| compound | symmetry | case | method | remark | result | measured |
|---|---|---|---|---|---|---|
| Al2AsBi | C222 | - | r2SCAN | - | volume 27.1 Å³/atom | - |
| Ni4BC | P4/mmm | - | HSE06 | - | volume 9.0 Å³/atom | - |
| half-Heusler HfRhAs | - | - | r2SCAN | - | directional harmonic mean hole mass ⟨1/mh*⟩⁻¹ 0.249 m_e | - |
| CdI2-type SiS2 | - | +1.5% (0001) biaxial strain | MACE-MPA-0+D3(BJ) (machine-learned potential) | - | volume 18.6 Å³/atom | unstrained SiS2 (I-42d): volume = 21.34 Å³/atom (diffraction) |
| Ta3NbVN5 | P3m1 | - | LDA | doubtful: it includes the strain energy of another functional's geometry | ΔEf -1.77 eV per atom | - |
| V4C | I4_1/amd | - | PET-OMAD-S (machine-learned potential) | - | single-crystal elastic constant C44 90.47 GPa; ν_VRH 0.321; speed of sound (longitudinal, polycrystalline) 7.539 km/s; polycrystalline shear wave velocity 3.872 km/s; Debye temperature from elastic constants 572.2 K | - |
| ordered SnS1.75Se0.25 | R3m | at 3 GPa | r2SCAN | - | lowest optical-branch frequency at the BZ center (negative for an imaginary mode) 60.19 cm-1; mean phonon thermal conductivity κph at a temperature of 300 K 7.114 W m⁻¹ K⁻¹; lattice thermal conductivity perpendicular to the c axis at room temperature 6.930 W m⁻¹ K⁻¹; c-axis phonon thermal conductivity κph at room temperature 7.482 W m⁻¹ K⁻¹; isotropic average of the lattice thermal conductivity tensor at room temperature in the absence of isotopic disorder 7.255 W m⁻¹ K⁻¹ | - |
| WMo2Pt | Ama2 | - | EAM (force field) | - | modulus of rigidity (Hill average) 114.0 GPa; modulus of elasticity (Hill average) 302.3 GPa; ν_VRH 0.326; speed of sound (longitudinal, polycrystalline) 5.505 km/s; polycrystalline shear wave velocity 2.795 km/s; Debye temperature from elastic constants 368.3 K | - |